Simulation summary

[HSE06] Li2TlAlSe2S2 (C2) (remark: without LO-TO splitting): highest phonon wavenumber at q = 0 (without LO–TO splitting) = 449 cm⁻¹
[r2SCAN] B2PAs (No. 115), at 16 GPa (remark: without LO-TO splitting): highest phonon wavenumber at q = 0 (without LO–TO splitting) = 837 cm⁻¹
[PET-OMAD-S (machine-learned potential)] Ga2Al4P3As3 (P3m1) (remark: without LO-TO splitting): highest phonon wavenumber at q = 0 (without LO–TO splitting) = 441 cm⁻¹
[HSE12s] MoRuAu (No. 107) (remark: without LO-TO splitting): highest phonon wavenumber at q = 0 (without LO–TO splitting) = 244 cm⁻¹
[PBEsol] fluorite CeO2, -0.75% uniaxial strain along [001] (remark: without LO-TO splitting): highest phonon wavenumber at q = 0 (without LO–TO splitting) = 447 cm⁻¹; vs lab value: unstrained CeO2 (cubic fluorite, Fm-3m): highest zone-centre phonon = 464 cm⁻¹ (ceramic, 300 K, Raman scattering)
[r2SCAN] LiNbO3-type MgTiO3, +2% uniaxial strain along [11-20], other dimensions held (remark: without LO-TO splitting): highest phonon wavenumber at q = 0 (without LO–TO splitting) = 783 cm⁻¹; vs lab value: unstrained MgTiO3 (R-3): highest zone-centre phonon = 714 cm⁻¹ (powder, 293 K, Raman spectroscopy)
[PET-OMat-S (machine-learned potential)] PdPt2Sb2 (No. 166), -1% uniaxial strain along [1-100] (remark: without LO-TO splitting): highest phonon wavenumber at q = 0 (without LO–TO splitting) = 170 cm⁻¹
[HSE06] SrAlO3 (Pm-3m), +1.5% shear strain between [110] and [001] (remark: without LO-TO splitting): highest phonon wavenumber at q = 0 (without LO–TO splitting) = 629 cm⁻¹
[r2SCAN] ordered Sn0.5Ge0.5 (No. 156), +1.5% biaxial strain in the (11-20) plane, other dimensions held (remark: without LO-TO splitting): highest phonon wavenumber at q = 0 (without LO–TO splitting) = 244 cm⁻¹
[PET-OMAD-S (machine-learned potential)] YSc2AlN4 (No. 160) (remark: without LO-TO splitting): highest phonon wavenumber at q = 0 (without LO–TO splitting) = 673 cm⁻¹
[SevenNet-0 (machine-learned potential)] IrAsTe (No. 31), +2% biaxial strain in the (100) plane (remark: without LO-TO splitting): highest phonon wavenumber at q = 0 (without LO–TO splitting) = 209 cm⁻¹
[PET-OMat-S+D3(BJ) (machine-learned potential)] ordered HgS0.4Se0.4Te0.2 (No. 160) (remark: without LO-TO splitting): highest phonon wavenumber at q = 0 (without LO–TO splitting) = 255 cm⁻¹
[HSE06] antiperovskite Ni3ZnC, -0.8% biaxial strain in the (001) plane (remark: without LO-TO splitting): highest phonon wavenumber at q = 0 (without LO–TO splitting) = 583 cm⁻¹
[r2SCAN] Zn3HgS3Te (Pmm2) (remark: without LO-TO splitting): highest phonon wavenumber at q = 0 (without LO–TO splitting) = 302 cm⁻¹
[HSE06] KBaAs (No. 216) (remark: without LO-TO splitting): highest phonon wavenumber at q = 0 (without LO–TO splitting) = 131 cm⁻¹
[r2SCAN] zincblende CdSe (No. 216) (remark: without LO-TO splitting): highest phonon wavenumber at q = 0 (without LO–TO splitting) = 163 cm⁻¹; vs lab value: zone-centre TO phonon = 169 cm⁻¹ (zincblende, 300 K)